First-principles data

| crystal | space group | case | expt. | method | remark | result |
|---|---|---|---|---|---|---|
| polar orthorhombic (Pca21) ZrO2 with Ba on 3.12% of the cation sites and compensating vacancies on 1.56% of the O sites | - | (001) film at -1% biaxial strain, one quasi-random Zr31BaO63 cell | - | GGA-PBEsol | not checked against measurements | lattice parameter a 5.223 angstrom; b-axis lattice parameter 5.002 angstrom; unit-cell parameter c 5.132 angstrom |
| Mg-Ti codoped zincblende AlN with 25% and 25% of the cations replaced, respectively | - | fully relaxed, single Al24Mg12Ti12N48 SQS | - | r²SCAN | not checked against measurements | lattice parameter a 4.507 angstrom |
| polar orthorhombic (Pca21) HfO2 with Sr on 3.12% of the cation sites and compensating vacancies on 1.56% of the O sites | - | (001) film at +1% biaxial strain, one quasi-random Hf31SrO63 cell | - | GGA-PBEsol | not checked against measurements | lattice parameter a 5.292 angstrom; b-axis lattice parameter 5.073 angstrom; unit-cell parameter c 5.034 angstrom |
| layered hexagonal GaN co-doped with 4.17 cat% Mg and 4.17 cat% Zr, held flat | - | fully relaxed, single Ga44Mg2Zr2N48 SQS | - | GGA-PBEsol | not checked against measurements | lattice parameter a 3.337 angstrom; unit-cell parameter c 4.695 angstrom |
| perovskite-phase BaTiO3 | - | (110) film clamped to the lattice of SrRuO3, space group Amm2, pseudocubic axes a ≤ b | - | DFT-LDA | not checked against measurements | lattice parameter a 3.934 angstrom; unit cell parameter b 3.934 angstrom; c-axis length 3.864 angstrom; volume per formula unit 59.77 Å³; average bond angle at the anions bridging octahedra 174.9 °; largest departure of a unit-cell angle from 90° 2.0 ° |
| c-boron arsenide | - | - | a = 4.777 Å | r²SCAN | - | lattice parameter a 4.787 angstrom |
| wurtzite GaN with Sc on 20.8% of the cation sites | - | stress-free, one quasi-random Ga38Sc10N48 cell | - | r2SCAN+rVV10 | - | lattice parameter a 3.250 angstrom; unit-cell parameter c 5.198 angstrom |
| wurtzite GaN with Gd on 33.3% of the cation sites | - | (0001) film at +1% biaxial strain, one quasi-random Ga32Gd16N48 cell | - | DFT-LDA | not checked against measurements | lattice parameter a 3.407 angstrom; unit-cell parameter c 5.241 angstrom |
| B2 TiOs | Pm-3m | - | a = 3.077 Å (B2) | RPBE | - | lattice parameter a 3.111 angstrom |
| rutile-type TiO2–ZrO2 superlattice with (101) interfaces | - | 1/1 cation-layer stacking, stress-free Pc structure, axes of the ideal rutile cell | - | DFT-LDA | not checked against measurements | lattice parameter a 4.658 angstrom; unit cell parameter b 4.711 angstrom; c-axis length 3.084 angstrom; volume per formula unit 33.83 Å³; largest departure of a unit-cell angle from 90° 0.3 ° |
| a (100) superlattice of rutile TiO2 and GeO2 | - | 3 and 3 cation planes in turn, stress-free, space group P2/m, the ideal rutile cell's axes | - | GGA-PBEsol | not checked against measurements | lattice parameter a 4.523 angstrom; unit cell parameter b 4.507 angstrom; c-axis length 2.907 angstrom; volume per formula unit 29.63 Å³; largest departure of a unit-cell angle from 90° 0.1 ° |
| rock-salt AlN co-doped with 25 at.% Zn and 25 at.% Hf (cation basis) | - | fully relaxed, single Al24Zn12Hf12N48 SQS | - | DFT-LDA | not checked against measurements | lattice parameter a 4.238 angstrom |
| Hf0.5Zr0.5O2 (Pca2₁) doped with Te at 6.25% of the cation sublattice | - | fully relaxed, single Hf15Zr15Te2O64 SQS | - | HSE | not checked against measurements | lattice parameter a 5.281 angstrom; b-axis lattice parameter 5.063 angstrom; unit-cell parameter c 5.084 angstrom |
| polar orthorhombic (Pca21) HfO2 with Y on 6.25% of the cation sites, Sc on 6.25% of the cation sites and compensating vacancies on 3.12% of the O sites | - | stress-free, one quasi-random Hf28Y2Sc2O62 cell | - | r²SCAN | not checked against measurements | lattice parameter a 5.248 angstrom; b-axis lattice parameter 5.045 angstrom; unit-cell parameter c 5.100 angstrom |
| ZnPtSc | Cmcm | setting with a shortest and b longest | a = 4.253, b = 9.184, c = 5.233 Å (single crystal, single-crystal X-ray diffraction, on the paper's own axes) | r²SCAN | - | lattice parameter a 4.231 angstrom; unit-cell parameter b 9.259 angstrom; c-axis length 5.237 angstrom |
| rutile TiO2 with 1 Pb for Ti and 2 Ta for Ti in 8 formula units | - | lowest arrangement found, stress-free, space group Cm, the ideal rutile cell's axes a ≤ b | - | r2SCAN+rVV10 | not checked against measurements | lattice parameter a 4.890 angstrom; unit cell parameter b 4.890 angstrom; c-axis length 3.087 angstrom; volume per formula unit 36.64 Å³; largest departure of a unit-cell angle from 90° 6.8 ° |
| anatase TiO2 with 1 Si for Ti in 8 formula units | - | (101) film at +2% biaxial strain, space group Cm, the ideal anatase cell's axes | - | r2SCAN+rVV10 | not checked against measurements | lattice parameter a 3.687 angstrom; unit cell parameter b 3.806 angstrom; c-axis length 9.588 angstrom; volume per formula unit 33.63 Å³; largest departure of a unit-cell angle from 90° 1.5 ° |
| polar orthorhombic (Pca21) ZrO2 with Sc on 3.12% of the cation sites and Cl on 1.56% of the anion sites | - | stress-free, one quasi-random Zr31ScO63Cl cell | - | r²SCAN | not checked against measurements | lattice parameter a 5.301 angstrom; b-axis lattice parameter 5.084 angstrom; unit-cell parameter c 5.109 angstrom |
| Cd-doped layered hexagonal ZnO (8.33% of cation sites, layers held flat) | - | fully relaxed, single Zn44Cd4O48 SQS | - | r²SCAN | not checked against measurements | lattice parameter a 3.451 angstrom; unit-cell parameter c 4.510 angstrom |
| Cr3Si-type OsNb3 | - | - | a = 5.136 Å (Cr3Si type (A15)) | r²SCAN | - | lattice parameter a 5.147 angstrom |
| Al-substituted anatase TiO2 with 2 Al on the Ti sublattice and 1 vacancy on the O sublattice per 8 f.u. | - | lowest arrangement found, (101) film at 0% biaxial strain, space group P-1, the ideal anatase cell's axes | - | DFT-LDA | not checked against measurements; the anatase cell is partly reconstructed; for one orientation of the dopants; its symmetry isn't settled | lattice parameter a 3.392 angstrom; unit cell parameter b 3.578 angstrom; c-axis length 10.212 angstrom; volume per formula unit 30.12 Å³; largest departure of a unit-cell angle from 90° 13.0 ° |
| AlN (wurtzite), Zn content 12.5% and Hf content 12.5% of cation sites | - | fully relaxed, single Al36Zn6Hf6N48 SQS | - | r2SCAN+rVV10 | not checked against measurements | lattice parameter a 3.192 angstrom; unit-cell parameter c 5.017 angstrom |
| Sc4Rh7Ge6 | Im-3m | - | a = 8.126 Å (U4Re7Si6 type) | r²SCAN | - | lattice parameter a 8.123 angstrom |
| rutile-type TiO2 with 1 Sb on the Ti sublattice and 1 N on the O sublattice per 8-formula-unit cell | - | lowest-energy config. found, stress = 0, s.g. Imm2, ideal-rutile axes a ≤ b | - | GGA-PBEsol | not checked against measurements | lattice parameter a 4.617 angstrom; unit cell parameter b 4.617 angstrom; c-axis length 2.979 angstrom; volume per formula unit 31.75 Å³; largest departure of a unit-cell angle from 90° 0.2 ° |